DFT results

A sheet of SnS2 was studied in r²SCAN, where its effective mass of electrons equals 0.38 m_e. Within r²SCAN, MgAuF3 [Pm-3m, #221] is found to have an enthalpy of formation of -2.4 eV/atom. Within r²SCAN, CaMnO3 [Pm-3m] (at 5 GPa) is found to have a cell volume per atom of 10 Å3/atom. Within PBEsol, Fe4CoNi [Amm2] (+2.25% shear strain between [010] and [100]) is found to have a density of electronic states g(E) within roughly 0.2 eV on either side of the Fermi level of 0.952 states/eV per atom, a spin polarisation near the Fermi level of -65.30 % and a largest local spin magnetic moment μ_spin of 2.709 μ_B. Within MACE-MPA-0+D3(BJ) (machine-learned potential), BiSbTe3 [P2_1/m, #11] ((001) in-plane biaxial strain of -1%) is found to have a strain energy of 1.112 meV atom⁻¹ and a mean biaxial stress (tension positive) of -0.551 GPa. HfSnO4 [Pmmm, #47] was studied in PBEsol, where its effective mass of electrons equals 0.31 m_e. Within r²SCAN, In2AsSb [P3m1, #156] (P = 1.5 GPa) is found to have a (V − V0)/V0 of -2.836 %. CrPtSe2 [P-3m1, #164] was studied in MACE-MPA-0 (machine-learned potential), where its lowest Γ-point phonon frequency excluding acoustic modes (imaginary reported as negative) equals -35.83 cm^-1. LaNi2Ge2 [I4/mmm, #139] (uniaxial [001] strain of -0.5%) was studied in PBEsol, where its cell volume per atom equals 17 Å3/atom. SnGeS2 [Cmc2_1, #36] was studied in LDA (remark: doubtful: it includes the strain energy of another functional's geometry), where its enthalpy of formation equals -0.4 eV/atom. Within PET-OMat-S (machine-learned potential), Fe3TeO6 [R3, #146] is found to have a lowest Γ-point phonon frequency excluding acoustic modes (imaginary reported as negative) of 141.4 cm^-1. Within PET-MAD-S 1.6 (machine-learned potential), W3Mo3PtAg [Pmmm] is found to have a bulk modulus of 230 GPa. Al4N3As [P3m1, #156] was studied in LDA, where its cell volume per atom equals 13 Å3/atom. SrGe6N8 [Imm2, #44] (cell parameters taken from SrSi6N8) was studied in r²SCAN, where its hole effective mass mh* harmonically averaged over directions equals 1.204 m_e. H4MgZnO4 [C2/m] (+1.5% uniaxial strain along [010]) was studied in PBE+D3(BJ), where its lowest Γ-point phonon frequency excluding acoustic modes (imaginary reported as negative) equals 142.1 cm^-1. Within MACE-MPA-0 (machine-learned potential), PbSnO3 [Amm2, #38] (uniaxial [001] strain of -2%) is found to have a cell volume per atom of 14 Å3/atom. In the lab, unstrained PbSnO3 (Fd-3m) shows a volume of 15.39 Å³/atom (diffraction). Pb2HfSnO6 [P4/mmm] was studied in PBEsol, where its bulk modulus equals 173 GPa. Within PBE+D3(BJ), BiTaC2 [P6_3mc, #186] (cell parameters taken from BiVC2) is found to have an effective mass of electrons of 0.47 m_e. Within GFN1-xTB (tight binding), Si-III is found to have a cell volume per atom of 20 Å3/atom. When it is measured, the volume is 18.26 Å³/atom (diffraction). Within PBEsol, B2 ScCd is found to have an elastic stiffness constant C44 of 63.75 GPa, a VRH Poisson's ratio of 0.294, a longitudinal sound velocity vl (polycrystalline) of 4.505 km/s, a polycrystalline shear wave velocity of 2.433 km/s and a θD from elastic constants of 292.2 K. Ni6AlGe [P4/mmm, #123] (strained +2.4% in shear between [001] and [110]) was studied in SevenNet-l3i5 (machine-learned potential), where its strain energy equals 2.066 meV atom⁻¹ and its σ_shear equals 2.442 GPa. SnGe [Cm] was studied in PBE, where its cell volume per atom equals 30 Å3/atom. InAlO3 [P6_3/mmc, #194] (+1.5% equibiaxial strain in (0001), other strain components zero) was studied in r²SCAN, where its hole effective mass mh* harmonically averaged over directions equals 1.443 m_e, its strain energy equals 6.518 meV atom⁻¹ and its mean biaxial stress (tension positive) equals 6.609 GPa. Within PBE, InGaAl4Sb6 [P3m1, #156] ((0001) in-plane biaxial strain of +0.8%) is found to have a strain energy of 1.201 meV atom⁻¹ and a mean biaxial stress (tension positive) of 0.791 GPa. Within PBEsol, ScNbSi2 [Pmn2_1, #31] ((010) in-plane biaxial strain of +1.2%) is found to have a lattice parameter a of 3.703 Å, a unit cell dimension b of 6.809 Å, a lattice parameter c of 5.190 Å, a crystallographic density Dx of 4.925 g/cc, a mean nearest-neighbor separation of 2.534 Å and a minimum distance from Si to its nearest neighbors of 2.427 Å. Within PBE, NbVW2 [P2/m] (+1.2% uniaxial strain along [010]) is found to have a maximum distance from W to its first-shell neighbors of 3.206 Å and an average transverse strain of -0.426 %. 3C-SiC [F-43m] was studied in r²SCAN+D4, where its ΔE (vs. R3m phase) equals -0.56 meV atom⁻¹. Cu2CdSnO4 [P-3m1] (+1.5% biaxial strain in the (0001) plane, other dimensions held) was studied in PW91, where its density of electronic states g(E) within roughly 0.2 eV on either side of the Fermi level equals 0.596 states/eV per atom and its largest local spin magnetic moment μ_spin equals 0.000 μ_B. Zr2Ti2CoPt [C2/m] was studied in PET-OMat-S (machine-learned potential), where its lowest Γ-point phonon frequency excluding acoustic modes (imaginary reported as negative) equals 56.32 cm^-1. TlAuSnF6 [P3m1, #156] was studied in PBEsol (remark: doubtful), where its hole effective mass mh* harmonically averaged over directions equals 5.438 m_e. Within LDA, SbB3N4 [Imm2, #44] (remark: doubtful: it includes the strain energy of another functional's geometry) is found to have an enthalpy of formation of -0.3 eV/atom. BN [P-6m2, #187] was studied in rVV10, where its bulk modulus equals 136 GPa. In the lab, BN (zinc blende, F-43m) shows a bulk modulus of 400 GPa (300 K, adiabatic, derived from elastic constants).